Calculated properties

Experimentally, GaAs (F-43m) has a static permittivity of 12.9 (zincblende, 300 K). When zinc blende GaAs is calculated with r²SCAN0, the static permittivity is 11.8.
As measured, NbSmO4 (C2/c) has a static permittivity of 18.8 (ceramic, microwave frequency (GHz)). We ran GGA-PBE on M-fergusonite NbSmO₄ and found that its static permittivity is 20.3.
Experiment gives Ga2O3 (C2/m) a static permittivity of 10 (approximate). We ran r²SCAN on beta-Ga₂O₃ and found that its static permittivity is 10.9.
Experimentally, KF (Fm-3m) has a static permittivity of 5.5 (NaCl type, infrared reflectivity oscillator fit). We ran RPBE on rock salt KF and found that its static permittivity is 7.8.
As measured, TbFeO3 (Pnma) has a static permittivity of 20.5 (orthorhombic perovskite, single crystal, along a, 300 K, infrared reflectivity fit). We ran HSEsol on TbFeO3 in Pnma and found that its static permittivity is 24.0.
In experiments on TiNiO3 (R-3), the static permittivity is 18 (ceramic). We ran B3LYP on ilmenite-type TiNiO₃ and found that its static permittivity is 20.4.
When KZnF3 (Pm-3m) is measured, the static permittivity is 8.85. We ran B3LYP on perovskite KZnF3 in Pm-3m and found that its static permittivity is 9.9.
In experiments on TbPO4 (I41/amd), the static permittivity is 8.5 (ceramic, microwave frequency). When TbPO4 in I41/amd is calculated with r²SCAN0, the static permittivity is 7.9.
In the lab, CdS (P63mc) shows a static permittivity of 8.7 (wurtzite, 298 K, clamped). When wurtzite CdS in P63mc is calculated with revPBE+D3, the static permittivity is 9.1.
In the lab, LiNbO3 (R3c) shows a static permittivity of 28 (single crystal, 298 K, component along modulating field). When ferroelectric LiNbO3 in R3c is calculated with HSE06+D3, the static permittivity is 33.6.
In experiments on ZnSe (F-43m), the static permittivity is 9.2 (300 K). When zinc-blende ZnSe in F-43m is calculated with revPBE+D3, the static permittivity is 9.8.
When CdCl2-type NiCl₂ is calculated with PBE+U, the static permittivity is 5.0.
As measured, Bi2S3 (Pnma) has a static permittivity of 100 (single crystal). We ran r²SCAN+D4 on bismuthinite (Bi2S3) in Pnma and found that its static permittivity is 65.6.
As measured, AgBr (Fm-3m) has a static permittivity of 12.4 (bromirite). We ran HSE on rock salt AgBr and found that its static permittivity is 16.1.
In the lab, Ba2ZnSi2O7 (C2/c) shows a static permittivity of 7.5 (ceramic, microwave frequency). We ran GGA-PBE on Ba2ZnSi2O7 in C2/c and found that its static permittivity is 10.4.
In the lab, SrO (Fm-3m) shows a static permittivity of 13. When rock salt SrO is calculated with r²SCAN, the static permittivity is 17.0.
Measurements on Ga2BaSi2O8 (phase not stated) find a static permittivity of 7.6 (ceramic, microwave frequency). When Ga₂BaSi₂O₈ in C2/c is calculated with HSE, the static permittivity is 8.0.
When TiSr2O4 (I4/mmm) is measured, the static permittivity is 37.4 (Ruddlesden-Popper n=1, ceramic, 300 K, dielectric measurement). When layered perovskite TiSr₂O₄ is calculated with r²SCAN, the static permittivity is 59.7.
In experiments on SnBaO3 (Pm-3m), the static permittivity is 18 (cubic perovskite). We ran r²SCANh on cubic perovskite SnBaO₃ and found that its static permittivity is 17.4.
In the lab, NbYSr2O6 (P21/c) shows a static permittivity of 32 (ceramic, microwave frequency). We ran r²SCAN on double perovskite NbYSr₂O₆ and found that its static permittivity is 30.7.
When SnO2 (P42/mnm) is measured, the static permittivity is 14 (cassiterite, natural mineral, dielectric-liquid separation method). We ran HSE on cassiterite (SnO₂) and found that its static permittivity is 11.0.
As measured, SrGeO3 (Pm-3m) has a static permittivity of 100 (perovskite, approximate, powder compact, capacitance at 100 kHz, decompressed high-pressure phase, far-IR reflectivity and capacitance). When SrGeO₃ in Pm3̄m is calculated with HSE06+D3, the static permittivity is 18.4.
In experiments on MgLiPO4 (Pnma), the static permittivity is 6.4 (ceramic, microwave, sintered at 950 C for 2 h). We ran r²SCAN+D4 on MgLiPO₄ in Pnma and found that its static permittivity is 7.0.
As measured, Y2SiO5 (C2/c) has a static permittivity of 11.47 (greatest principal value, infrared generalized ellipsometry). When X2-Y₂SiO₅ in C2/c is calculated with PBE+D3, the static permittivity is 11.7.
When WSrO4 (I41/a) is measured, the static permittivity is 8.6 (powder, microwave permittivity measurement). We ran HSE on tetragonal WSrO₄ and found that its static permittivity is 8.9.
As measured, CaO (Fm-3m) has a static permittivity of 11.8 (ceramic, at 1 MHz). When rock salt CaO is calculated with r²SCAN0, the static permittivity is 12.5.
When ZnCr2O4 in Fd-3m is calculated with PBEsol+U (remark: on the crystal relaxed again in that), the static permittivity is 9.6.
Experiment gives W2Na2O7 (Cmce) a static permittivity of 8.1 (ceramic, microwave frequency). When W₂Na₂O₇ in Cmce is calculated with r²SCAN, the static permittivity is 8.6.
We ran BLYP on kotoite-type Ni₃B₂O₆ and found that its static permittivity is 10.7.
Measurements on PbO (P4/nmm) find a static permittivity of 25.9 (tetragonal, 298 K). We ran r²SCANh on PbO in P4/nmm and found that its static permittivity is 14.1.
Measurements on Nd2CuO4 (I4/mmm) find a static permittivity of 19.3 (single crystal, in the basal plane, 300 K, infrared reflectance). We ran r²SCAN+U, with HSE06's ε∞ on T′-Nd2CuO4 in I4/mmm and found that its static permittivity is 16.4.
Experimentally, Na2MoO4 (Fd-3m) has a static permittivity of 4.1 (α, ceramic, at 13.394 GHz, sintered at 660 °C). We ran r²SCAN+D4 on Na2MoO4 in Fd-3m and found that its static permittivity is 5.8.